NaAsSSe in #160 by DFT (PBE) -> C33 69.05 GPa, C44 22.08 GPa, νH 0.256, vL (polycrystal) 4.504 km/s, polycrystalline shear wave velocity 2.580 km/s, elastic-constant Debye temperature TD 304.2 K
ordered Ga₀.₅Al₀.₅Sb in #160 by DFT (PBE) -> C33 95.33 GPa, C44 25.51 GPa, νH 0.245, Vickers hardness (empirical model) 4.356 GPa, vL (polycrystal) 4.268 km/s, polycrystalline shear wave velocity 2.482 km/s; vs measured: Ga0.5Al0.5Sb (alloy, F-43m): Knoop hardness = 335 kgf/mm², or 3.29 GPa (polycrystal)
SrSi₂ in #166 by DFT-LDA -> C33 100.3 GPa, C44 47.75 GPa, νH 0.236, vL (polycrystal) 5.842 km/s, polycrystalline shear wave velocity 3.436 km/s, elastic-constant Debye temperature TD 398.5 K; vs measured: SrSi2 (P4332): Debye temperature = 380 K (polycrystal, from elastic constants, quoted from Hashimoto et al.)
ordered Ge₁.₅Si₀.₅C in #156 by GFN1-xTB (tight binding) -> C33 50.65 GPa, C44 3.20 GPa, νH 0.339
ordered Hf₀.₅Zr₀.₅N in #187 by DFT (PBEsol) -> C33 562.7 GPa, C44 128.4 GPa, direction-averaged Drude plasma frequency 5.018 eV, basal-plane Drude plasma energy ħω_p 3.532 eV, Drude plasma energy ħω_p along the c axis 7.113 eV, direction-averaged resistivity scaling figure of merit (ρ0λ) 13.34 10⁻¹⁶ Ω m²
ordered Mg₀.₅Zn₀.₅HfO₃ in #146 by DFT (PBEsol) -> C33 225.5 GPa, C44 49.45 GPa, νH 0.331, vL (polycrystal) 5.558 km/s, polycrystalline shear wave velocity 2.795 km/s, elastic-constant Debye temperature TD 414.2 K
SiC in #187 by DFT-LDA -> C33 559.6 GPa, C44 112.8 GPa, νH 0.178, vL (polycrystal) 11.77 km/s, polycrystalline shear wave velocity 7.367 km/s, elastic-constant Debye temperature TD 1099 K; vs measured: SiC (3C, F-43m): Debye temperature = 1200 K (300 K); SiC (phase not stated): Poisson's ratio = 0.17 (dense ceramic), transverse speed of sound = 7.7 km/s (ceramic, hot-pressed); SiC (α, P63mc): longitudinal speed of sound = 12200 m/s, or 12.2 km/s (ceramic)
GaAl₂P₃ in #156 by DFT (PBEsol) -> C33 169.6 GPa, C44 42.19 GPa, νH 0.265, Vickers hardness (empirical model) 7.248 GPa, vL (polycrystal) 7.142 km/s, polycrystalline shear wave velocity 4.036 km/s
Cd₃SeTe₂ in #156 by DFT (PBEsol) -> C33 71.43 GPa, C44 12.42 GPa, νH 0.353, vL (polycrystal) 3.303 km/s, polycrystalline shear wave velocity 1.575 km/s, elastic-constant Debye temperature TD 166.0 K
Mg₂HfSnO₆ in #146 by DFT (PBE) -> C33 255.6 GPa, C44 90.61 GPa, νH 0.263, vL (polycrystal) 6.600 km/s, polycrystalline shear wave velocity 3.743 km/s, elastic-constant Debye temperature TD 547.1 K
trigonal Te by r2SCAN meta-GGA (remark: doubtful: it relaxed to a cell whose proportions differ from the given one's by over 8%) -> C33 59.46 GPa, C44 23.13 GPa, νH 0.221, vL (polycrystal) 2.283 km/s, polycrystalline shear wave velocity 1.366 km/s, elastic-constant Debye temperature TD 135.8 K; vs measured: C33 = 72 GPa, C44 = 31.4 GPa (trigonal, adiabatic), Poisson's ratio = 0.33 (hexagonal), longitudinal speed of sound = 2610 m/s, transverse speed of sound = 1.41 km/s (polycrystal, 98% dense, ultrasonic pulse-echo), Debye temperature = 153 K (low-temperature value)
L10 PtZn in #123 by DFT (PBE) -> C33 211.1 GPa, C44 77.38 GPa
ZnSe in #186, keeping the ZnS lattice by DFT (PBEsol) -> C33 186.7 GPa, C44 17.89 GPa
Ba₂TiRuO₆ in #123 by DFT-LDA -> C33 384.4 GPa, C44 117.0 GPa, νH 0.257, vL (polycrystal) 7.123 km/s, polycrystalline shear wave velocity 4.074 km/s, elastic-constant Debye temperature TD 586.9 K
ordered Al₀.₅Ga₀.₅N in #123 by DFT (PBEsol) -> C33 398.4 GPa, C44 254.4 GPa, νH 0.203, vL (polycrystal) 9.200 km/s, polycrystalline shear wave velocity 5.614 km/s, elastic-constant Debye temperature TD 891.8 K
ordered In₀.₅Ga₀.₂₅Al₀.₂₅N in #156 by DFT (PBE) -> C33 299.9 GPa, C44 60.54 GPa
hexagonal close-packed K by DFT (PBE) -> C33 7.01 GPa, C44 1.00 GPa
K2Ag2SeTe in P4mm by DFT (PBEsol) -> C33 44.17 GPa, C44 11.09 GPa, νH 0.297, vL (polycrystal) 3.035 km/s, polycrystalline shear wave velocity 1.631 km/s, elastic-constant Debye temperature TD 180.6 K
Ga₂InN₃ in #164 by r2SCAN meta-GGA -> C33 477.8 GPa, C44 119.8 GPa, νH 0.258, vL (polycrystal) 7.021 km/s, polycrystalline shear wave velocity 4.010 km/s, elastic-constant Debye temperature TD 606.9 K
ordered Si₀.₅Ge₀.₅ in #187 by DFT (PBEsol) -> C33 178.8 GPa, C44 46.20 GPa, νH 0.235, Vickers hardness (empirical model) 7.919 GPa, vL (polycrystal) 6.209 km/s, polycrystalline shear wave velocity 3.654 km/s
InBP2 in P-4m2 by DFT-LDA -> C33 199.7 GPa, C44 53.43 GPa, νH 0.293, Vickers hardness (empirical model) 7.570 GPa, vL (polycrystal) 6.162 km/s, polycrystalline shear wave velocity 3.332 km/s
ordered Cd₀.₅Zn₀.₅S₀.₅Se₀.₅ in #160 by DFT-LDA -> C33 118.5 GPa, C44 20.03 GPa
ZrMo₂N₃ in #182 by DFT-LDA -> C33 796.4 GPa, C44 231.8 GPa
Ga3PAs2 in P3m1 by DFT (PBEsol) -> C33 153.4 GPa, C44 40.92 GPa